Calculated properties

GGA-PBEsol predicts that 2H-molybdenum(IV) selenide has a bulk modulus of 40 GPa. Experimentally, it has a bulk modulus of 45.7 GPa (2H, high-pressure X-ray diffraction).